* Rb₂CaThSe₄ (P2/m, No. 10), neutral V_Rb center (site 1 of 2), 32-atom cell: PBEsol theoretical widest gap near the Fermi level 2.133 eV, theoretical gap between filled and empty levels 0.000 eV
* Cd2SSe (Pmmn), neutral Se-on-S antisite, 32-atom cell: HSE06 theoretical widest gap near the Fermi level 0.570 eV, theoretical gap between filled and empty levels 0.570 eV
* ordered Mg₀.₂₅Cd₀.₇₅Se₀.₂₅Te₀.₇₅ (Amm2, No. 38): DSH theoretical widest gap near the Fermi level 1.982 eV, theoretical gap between filled and empty levels 1.982 eV
* HgZn3Te4 (Pm), neutral Te vacancy (site 4 of 4), 32-atom cell: LDA theoretical widest gap near the Fermi level 1.042 eV, theoretical gap between filled and empty levels 1.042 eV
* SiO₂ (Ibam, No. 72), Bi_Si center (site 1 of 2), 1 in 12: HSE06 theoretical widest gap near the Fermi level 3.793 eV, theoretical gap between filled and empty levels 1.908 eV, net spin moment of the cell 1 μB, largest spin moment on one atom 0.262 μB [measured: undoped SiO2 (amorphous): band gap = 9.1 eV]
* ilmenite-type ZnSiO3 (R-3), Ge substituting for Si, 25% Ge: r2SCAN+rVV10 theoretical widest gap near the Fermi level 4.348 eV, theoretical gap between filled and empty levels 4.348 eV
* KSO₄ (P-1, No. 2): HSE06 (remark: doubtful: it relaxed to a cell whose proportions differ from the given one's by over 8%) theoretical widest gap near the Fermi level 6.772 eV, theoretical gap between filled and empty levels 6.772 eV
* Ba2UMnO6 (Fm-3m), W substituting for U, 1 in 4: HSE06 (remark: doubtful) theoretical widest gap near the Fermi level 1.440 eV
* HgZnSeTe (P-4m2), Li substituting for Zn (next to 4 Se), 1 in 8: HSE06 theoretical widest gap near the Fermi level 0.863 eV, theoretical gap between filled and empty levels 0.000 eV
* open-framework Si (Si24), Te_Si center (site 2 of 3), 1 in 36: TPSSh (remark: doubtful) theoretical widest gap near the Fermi level 0.513 eV, theoretical gap between filled and empty levels 0.000 eV, net spin moment of the cell 0.000 μB [measured: undoped Si (Si24, orthorhombic, Cmcm): band gap = 1.3 eV (direct, approximate value)]
* V₂O₅ (Fdd2, No. 43), N_O center (site 1 of 3), 3.33% N: r2SCAN theoretical widest gap near the Fermi level 1.335 eV, theoretical gap between filled and empty levels 1.335 eV [measured: undoped V2O5 (orthorhombic Pmmn): optical gap = 2.08 eV (powder, 300 K, UV-vis diffuse reflectance)]
* alpha-CaB₂H₈ (Fddd, No. 70), neutral V_H center (site 1 of 2), 44-atom cell: GW (G0W0 from HSE06) (remark: doubtful) theoretical widest gap near the Fermi level 4.366 eV
* rhombohedral BaTiO₃: r2SCAN theoretical widest gap near the Fermi level 2.722 eV, theoretical gap between filled and empty levels 2.722 eV [measured: BaTiO3 (P4mm): band gap = 3.15 eV]
* titanite-type CaGe2O5 (C2/c), Cd substituting for Ca, 25% Cd: DD-r2SCANH theoretical widest gap near the Fermi level 5.828 eV, theoretical gap between filled and empty levels 5.828 eV
* W3MoS5Te3 (Pm): PBE0-1/3 (remark: doubtful) theoretical widest gap near the Fermi level 1.529 eV, theoretical gap between filled and empty levels 1.529 eV
* Mg₄CdZnS₆ (P2/m, No. 10): r2SCAN theoretical widest gap near the Fermi level 1.990 eV, theoretical gap between filled and empty levels 1.990 eV
* InGa5BAs7 (R3m), Be substituting for Ga (site 3 of 5), 5% Be: HSE06 theoretical widest gap near the Fermi level 0.303 eV, theoretical gap between filled and empty levels 0.000 eV
* In₃Ga₂AlSb₆ (P-4m2, No. 115), B_Ga center, 1 in 4: PBEsol0 theoretical widest gap near the Fermi level 0.911 eV, theoretical gap between filled and empty levels 0.911 eV
* ordered Cd₀.₂Zn₀.₈S₀.₄Te₀.₆ (Cm, No. 8), neutral V_S center (next to 4 Zn), 30-atom cell: r2SCAN theoretical widest gap near the Fermi level 1.257 eV, theoretical gap between filled and empty levels 1.257 eV
* TiS₃ (P2₁/m, No. 11): HSE06 theoretical widest gap near the Fermi level 1.084 eV, theoretical gap between filled and empty levels 1.084 eV [measured: band gap = 0.9 eV (77 K, photocurrent spectroscopy)]
* HfZrSSe3 (P3m1): HSE06+D3(BJ) theoretical widest gap near the Fermi level 0.959 eV, theoretical gap between filled and empty levels 0.959 eV
* ordered Hg₀.₄Zn₀.₆Se₀.₆Te₀.₄ (Cm, No. 8), Mg_Zn center (site 1 of 3), 1 in 9: r2SCAN theoretical widest gap near the Fermi level 0.431 eV, theoretical gap between filled and empty levels 0.431 eV
* BaCdS2 (Pnma), neutral Ba vacancy, 32-atom cell: HSE06 (remark: doubtful: the moment doesn't fit the electron count, so bands are partly filled on this k-mesh) theoretical widest gap near the Fermi level 1.820 eV, theoretical gap between filled and empty levels 0.000 eV, net spin moment of the cell 1 μB, largest spin moment on one atom 0.575 μB
* BaCa₂Br₆ (P-31m, No. 162): TM theoretical widest gap near the Fermi level 4.851 eV, theoretical gap between filled and empty levels 4.851 eV
* wolframite-type GaTaO₄, Ni_Ga center, 12.5% Ni: HSE06 (remark: doubtful: the cell isn't fully relaxed) theoretical widest gap near the Fermi level 1.667 eV, theoretical gap between filled and empty levels 1.667 eV, net spin moment of the cell 1 μB, largest spin moment on one atom 0.931 μB [measured: undoped GaTaO4 (P2/c): band gap = 4.61 eV (powder, diffuse reflectance)]
* half-Heusler LiAlSi, As_Si center, 1 in 16: HSE06 theoretical widest gap near the Fermi level 0.273 eV, theoretical gap between filled and empty levels 0.000 eV
* zircon-type HfSiO₄: mBJ theoretical widest gap near the Fermi level 7.144 eV, theoretical gap between filled and empty levels 7.144 eV [measured: HfSiO4 (amorphous): band gap = 6.0 eV]
* AgAt (F-43m, No. 216), neutral V_Ag center, 32-atom cell: PBEsol theoretical widest gap near the Fermi level 0.505 eV, theoretical gap between filled and empty levels 0.000 eV
* KAuO₂ (Cmcm, No. 63), neutral Liᵢ center, 48-atom cell: PBE0 theoretical widest gap near the Fermi level 2.552 eV, net spin moment of the cell 1 μB, largest spin moment on one atom 0.119 μB
* K₂BaCuN₆O₁₂ (Fmmm, No. 69): HSE06 theoretical widest gap near the Fermi level 2.649 eV, theoretical gap between filled and empty levels 2.649 eV, largest spin moment on one atom 0.665 μB
* HfNb₃O₆ (R-3, No. 148), Br_O center (3-fold site), 1 in 24: DD-r2SCANH theoretical widest gap near the Fermi level 1.361 eV, theoretical gap between filled and empty levels 1.361 eV, net spin moment of the cell 1 μB, largest spin moment on one atom 0.388 μB
* BaCu₂SnS₄ (P3₁21, No. 152), Se_S center (site 1 of 2), 1 in 12: DD-r2SCANH theoretical widest gap near the Fermi level 1.631 eV, theoretical gap between filled and empty levels 1.631 eV [measured: undoped BaCu2SnS4 (P3221): band gap = 1.96 eV (powder)]